| Crystal | Case | Method | Cell volume per atom [Å^3/atom] | measured |
|---|---|---|---|---|
| xenotime-type LuPO₄ | at 6 GPa | PBEsol | 11 | LuPO4 (I41/amd) at ambient pressure: volume 11.40 Å³/atom (diffraction) |
| stishovite (SiO₂) | ε_[100] = +1%, uniaxial | RPBE+D3 | 8 | unstrained SiO2 (P42/mnm): volume 7.76 Å³/atom (diffraction) |